Simulation summary

1. Hf4Ni7Ge6 in Im-3m, +1.5% (001) biaxial strain: r2SCAN D(E) averaged from about 0.4 eV below to about 0.4 eV above EF 0.718 states/eV per atom, strain energy 4.515 meV atom⁻¹, mean biaxial stress (tension positive) 3.441 GPa
2. La5Sn3 in P63/mcm: PBE D(E) averaged from about 0.4 eV below to about 0.4 eV above EF 1.090 states/eV per atom
3. ScMn4Al8 in I4/mmm: revPBE D(E) averaged from about 0.4 eV below to about 0.4 eV above EF 0.705 states/eV per atom
4. Co2Pd3Si10 in I4/mmm, -1.6% (001) biaxial strain: PBEsol D(E) averaged from about 0.4 eV below to about 0.4 eV above EF 0.280 states/eV per atom, strain energy 2.608 meV atom⁻¹, mean biaxial stress (tension positive) -1.802 GPa
5. NbSi2C3 in P3m1: LDA D(E) averaged from about 0.4 eV below to about 0.4 eV above EF 0.305 states/eV per atom
6. ordered Zr1.5Ti0.5N in Pm: WC D(E) averaged from about 0.4 eV below to about 0.4 eV above EF 0.536 states/eV per atom
7. brunogeierite (GeFe2O4), ferromagnetically ordered: PBE D(E) averaged from about 0.4 eV below to about 0.4 eV above EF 0.483 states/eV per atom, spin polarization near the Fermi level -97.88 %, largest atomic spin magnetic moment 3.731 μ_B; vs experiment: GeFe2O4 (Fd-3m): ordered moment 4.05 μB (for Fe, the largest amplitude of a modulated moment, at 1.8 K, by neutron diffraction, on a powder)
8. HfNb2Mo3N6 in P-6m2, ordered P-6m2 structure with 17% unlike-atom pairs: PBE D(E) averaged from about 0.4 eV below to about 0.4 eV above EF 0.472 states/eV per atom
9. PdCo in R-3m: PBEsol (remark: not the ground state) D(E) averaged from about 0.4 eV below to about 0.4 eV above EF 1.607 states/eV per atom, largest atomic spin magnetic moment 1.913 μ_B; vs experiment: PdCo (alloy, Fm-3m): ordered moment 2 μB (for Co, neutron diffuse scattering)
10. Nb3WSi2 in C2: optB88-vdW D(E) averaged from about 0.4 eV below to about 0.4 eV above EF 0.735 states/eV per atom
11. HfWV2O8 in Cmmm, antiferromagnetic order between adjacent (010) planes: LDA D(E) averaged from about 0.4 eV below to about 0.4 eV above EF 0.584 states/eV per atom, largest atomic spin magnetic moment 1.498 μ_B
12. B6N3AsP2 in Cm: LDA D(E) averaged from about 0.4 eV below to about 0.4 eV above EF 0.034 states/eV per atom